Simulation summary

compound & symmetry & case & theory & remark & mean atomic volume [Å³ per atom] & experiment \\
\hline
Ba2 O6 Ta1 Ti1 & No. 123 & +1.2% biaxial strain parallel to (100) & GGA-PBEsol & - & 13.4 & - \\
ordered Sn$_{1.5}$Si$_{1.5}$C$_2$ & No. 1 & - & GGA-PBEsol & - & 16.1 & - \\
PbP & P4/mmm & - & MACE-MPA-0 (machine-learned potential) & - & 26.0 & - \\
cobalt aluminide (CoAl) & No. 166 & -1% biaxial strain parallel to (0001) & PET-OMat-S (machine-learned potential) & - & 12.6 & - \\
Ba2 S3 & No. 109 & +4.5% uniaxial strain parallel to [001] & SevenNet-0+D3(BJ) (machine-learned potential) & - & 28.9 & - \\
ordered SrHf$_{0.5}$Ti$_{0.5}$O$_3$ & No. 123 & -2% biaxial strain parallel to (001) & PET-OMAD-S (machine-learned potential) & - & 12.4 & - \\
MgSnN2 & I-42d & - & GGA-PBEsol & - & 13.9 & - \\
Ni1 O8 P2 Sn1 & No. 12 & - & DFT-LDA & - & 10.6 & - \\
HfZrTiN3 & Imm2 & - & PET-OMAD-S (machine-learned potential) & - & 10.9 & - \\
C1 N1 Ti4 & No. 119 & +1% uniaxial strain parallel to [100] & GGA-PBEsol & - & 12.8 & - \\
tin monosulfide (SnS) & No. 186 & - & rev-vdW-DF2 & doubtful & 26.3 & SnS (Pnma): volume = 24.54 Å³/atom (diffraction) \\
Ba2FeNbO6 & P4/mmm & -1.6% biaxial strain in the (110) plane & GGA-PBEsol & - & 12.8 & - \\
Ba4 Bi1 Sb1 & No. 107 & - & AM05 & - & 42.4 & - \\
cubic perovskite lead metagermanate & - & - & r²SCAN & - & 11.3 & PbGeO3 (R-3): volume = 17.08 Å³/atom (293 K, diffraction) \\
InGa2AlO6 & R3 & -3% uniaxial strain along [11-20] & GGA-PBEsol & - & 10.0 & - \\
ordered GeS$_{0.5}$Se$_{0.5}$ & No. 31 & -0.5% uniaxial strain parallel to [100] & rev-vdW-DF2 & - & 22.3 & - \\
Hg2 Li3 O6 Sb1 & No. 12 & - & AM05 & - & 11.8 & - \\
ordered WS$_{0.5}$Se$_{1.5}$ & No. 156 & - & GFN1-xTB (tight binding) & - & 18.3 & - \\
TaWCrC & P-3m1 & -2.4% uniaxial strain along [0001] & optB88-vdW & - & 13.0 & - \\
Co1 Ni2 Si6 & No. 164 & -1.5% biaxial strain parallel to (0001) & PET-OMat-S (machine-learned potential) & - & 12.9 & - \\
Hf2Ti3N5 & R-3m & - & CHGNet 0.3.0 (machine-learned potential) & - & 10.5 & - \\
O8 Si3 Ti1 & No. 115 & P$\bar{4}$m2 atomic arrangement & rigid-ion Morse (force field) & - & 18.5 & - \\
Ni2 Pd1 Si3 & No. 99 & - & DFT-LDA & - & 12.1 & - \\
ordered AlP$_{0.25}$As$_{0.75}$ & No. 25 & +1% biaxial strain parallel to (001) & GFN1-xTB (tight binding) & - & 21.7 & - \\